{"formula": "pyrite-type PtSb2", "sg": "Pa-3", "case": "no spin", "lab value": "PtSb2 (Pa-3): formation enthalpy = -161 kJ/mol (at 298 K, by direct synthesis calorimetry)", "xc": "r²SCAN+rVV10", "formation energy [eV per atom]": -0.53}
{"formula": "Hf2SnO5", "sg": "P-1", "xc": "r²SCAN+rVV10", "formation energy [eV per atom]": -3.09}